First-principles data

DSH+SOC gives CuC2NH2Br (P-1) (+2.4% biaxial strain in the (010) plane, other dimensions held) a theoretical min. direct gap of 3.965 eV.
DFT-PBEsol predicts that YHfSbO₆ (P312, #149) has a theoretical min. direct gap of 3.349 eV.
GW (G0W0@r²SCAN) gives CdZn3O4 (P-4m2) a theoretical min. direct gap of 1.548 eV. Measurements on CdZn3O4 (alloy, P63mc) find a band gap of 2.46 eV (film, near-band-edge luminescence).
WC gives orthorhombic SnS (Pnma, #62) a theoretical min. direct gap of 1.108 eV. Experimentally, it has a smallest direct gap of 1.3 eV (orthorhombic, approximate).
DSH gives CdInGaSe2Te2 (C2) (+1.2% uniaxial strain along [001]) a theoretical min. direct gap of 2.055 eV.
DFT-HSE06 predicts that Li₂RbPS₄ (I-42m, #121) has a theoretical min. direct gap of 3.625 eV and a hole conductivity effective mass (directional harmonic mean) of 2.093 m₀.
DFT (LDA) gives K₂PtTe₂ (Immm, #71) a theoretical min. direct gap of 1.177 eV.
PBEsol0 predicts that Bi2GeSb2Te7 (P-3m1) has a theoretical min. direct gap of 1.111 eV.